Simulation summary

| formula | symmetry | system | observed | theory | remark | result |
|---|---|---|---|---|---|---|
| FeRuAg2O8 | I-4 | - | - | LDA | - | total magnetic moment per atom 0.10 μB per atom |
| TaNb2S3Se3 | Cm | - | - | rev-vdW-DF2 | - | D(E) averaged from about 0.2 eV below to about 0.2 eV above E$_{F}$ 0.820 states/eV per atom |
| Al4SnSiTe2 | I-4 | -1% biaxial strain in the (001) plane | - | HSE | - | lattice constant a 6.017 Å; c lattice constant 12.33 Å; density ρ 3.792 g/cc; average nearest-neighbor distance 2.535 Å; minimum distance from Al to its nearest neighbors 2.436 Å; longest Al bond length in the first coordination shell 2.754 Å |
| monoclinic C$_{22}$H$_{18}$N$_{4}$O$_{6}$S$_{2}$ | #14 | +0.5% strain applied along the [100] axis | unstrained C22H18N4O6S2 (P21/c): volume = 9.99 Å³/atom (123 K, diffraction) | HSE06+D3 | - | volume 9.9 Å^3/atom |
| trigonal Y$_{3}$PSb$_{2}$ | #164 | -0.75% (0001) biaxial strain | - | HSE | - | D(E) averaged from about 0.2 eV below to about 0.2 eV above E$_{F}$ 0.118 states/eV per atom; energy difference ΔE with respect to the unstrained lattice 1.140 meV per atom; average in-plane stress (tensile positive) -0.900 GPa |
| hcp Pt | #194 | - | Pt (Fm-3m): volume = 15.09 Å³/atom (diffraction) | SCAN+rVV10 | - | volume 14.9 Å^3/atom |
| triclinic CH$_{8}$N$_{4}$O$_{4}$Se | #2 | - | - | HSE06+D3(BJ) | - | calculated E$_{g}$ 6.07 eV |
| HgSnF6 | R-3 | on the lattice of HgVF6 | - | G0W0+BSE | - | electron–hole binding energy of the lowest direct excitonic state 1.095 eV; real part of the complex refractive index at 589 nm with excitonic effects 1.587 |
| tetragonal Fe$_{2}$Pd$_{3}$Au | #123 | nonmagnetic calculation | - | GGA-PBEsol | - | D(E) averaged from about 0.4 eV below to about 0.4 eV above E$_{F}$ 1.873 states/eV per atom |
| rhombohedral LaLuP$_{2}$ | #166 | - | - | MACE-MPA-0 (machine-learned potential) | - | frequency of the lowest Γ-point optical mode (negative values denote imaginary frequencies) 97.42 cm⁻¹ |
| defect chalcopyrite HgGa$_{2}$Se$_{4}$ | - | +1% strain applied along the [001] axis | - | AM05 | - | m$_{h}$* (harmonic average over directions) 0.244 m₀ |
| trigonal Li$_{14}$P$_{2}$N$_{6}$O$_{3}$ | #147 | +2.4% (0001) biaxial strain | - | GGA-PBEsol | - | energy difference ΔE with respect to the unstrained lattice 5.251 meV per atom; average in-plane stress (tensile positive) 4.224 GPa |
| tetragonal SnTe$_{2}$ | #140 | - | - | MACE-MPA-0 (machine-learned potential) | - | volume 32.3 Å^3/atom |
| Ti6IrCo | I4/mmm | - | - | r²SCAN | - | volume 15.6 Å^3/atom |
| orthorhombic Pt$_{6}$Ni$_{5}$Si | #65 | - | - | PBEsol+DMFT | - | calculated E$_{g}$ 0.00 eV |
| cubic V$_{3}$InN | #221 | - | - | GGA-PBEsol | - | R(589 nm) 56.59 %; optical constant n at 589 nm 3.417; 589 nm extinction coefficient 3.461; optical constant n at 193 nm 1.157; 193 nm extinction coefficient 2.915 |
| Tl2SbBi | F-43m | - | - | HSE | doubtful: it includes the strain energy of another functional's geometry | formation enthalpy 0.12 eV atom⁻¹ |
| Pd6In | R-3 | - | - | r²SCAN | - | density ρ 11.38 g/cc; average nearest-neighbor distance 2.691 Å; lattice constant a 11.67 Å; c lattice constant 2.796 Å; average nearest-neighbor distance at the 14-coordinate Pd site 2.914 Å |
| monoclinic SrCaTeO$_{5}$ | #8 | - | - | GGA-PBEsol | - | effective mass of electrons 0.60 m₀ |
| trigonal Ta$_{2}$Mo$_{3}$C$_{2}$N$_{3}$ | #156 | - | - | LDA | - | D(E) averaged from about 0.2 eV below to about 0.2 eV above E$_{F}$ 0.210 states/eV per atom |
| tetragonal Mg$_{2}$HgZnS$_{4}$ | #121 | [100]–[001] shear strain: +2.25% | - | HSE | - | effective mass of electrons 0.22 m₀ |
| tetragonal CdCoO$_{2}$ | #123 | - | - | vdW-DF2 | - | D(E) averaged from about 0.2 eV below to about 0.2 eV above E$_{F}$ 0.999 states/eV per atom; average v$_{F}$ 1.275 10⁵ m/s; DOS spin polarization near E$_{F}$ -74.57 %; G$_{H}$ 34.84 GPa; E$_{Hill}$ 95.37 GPa; single-crystal elastic constant C11 209.3 GPa |
| cubic GeSe | #216 | - | - | PET-MAD-S 1.6 (machine-learned potential) | doubtful: it includes the strain energy of another functional's geometry | relative total energy (Pmma phase taken as zero) 347.2 meV per atom |
| AlB5N6 | P3m1 | -3.6% biaxial strain in the (10-10) plane | - | PET-MAD-S 1.6 (machine-learned potential) | - | energy difference ΔE with respect to the unstrained lattice 50.66 meV per atom; average in-plane stress (tensile positive) -36.41 GPa |
| orthorhombic Ti$_{2}$Cr$_{2}$CN$_{3}$ | #35 | +0.5% strain applied along the [001] axis | - | HSE | - | calculated E$_{g}$ 0.00 eV |
| LiSc2BiO6 | R3 | R3 order with 12% unlike pairs | - | GGA-PBEsol | doubtful | m$_{h}$* (harmonic average over directions) 4.283 m₀ |
| cubic UNi$_{5}$ | #216 | +4.5% (111) biaxial strain | - | GGA-PBEsol | - | frequency of the lowest Γ-point optical mode (negative values denote imaginary frequencies) 65.10 cm⁻¹ |
| cubic NaAu$_{3}$HfTe$_{4}$ | #215 | +1.2% (001) biaxial strain | - | HSE | - | density ρ 7.612 g/cc; average nearest-neighbor distance 2.777 Å; minimum distance from Te to its nearest neighbors 2.719 Å; longest Te bond length in the first coordination shell 2.976 Å; relative change in the (001) interplanar spacing -1.292 % |
| La3AuN3 | P4/mmm | +0.75% uniaxial strain parallel to [100] | - | HSE03+SOC | - | volume 18.4 Å^3/atom |
| orthorhombic Sr$_{2}$Cr$_{2}$O$_{5}$ | #47 | at the lattice parameters of Sr$_{2}$Ti$_{2}$O$_{5}$ | - | r²SCAN | - | total magnetic moment per atom 0.67 μB per atom |
| trigonal YAg$_{3}$Sb$_{2}$ | #164 | - | - | r²SCAN | - | volume 22.7 Å^3/atom |
| rhombohedral Ga$_{7}$N$_{2}$P$_{2}$As$_{3}$ | #160 | - | - | HSE | - | calculated E$_{g}$ 0.00 eV |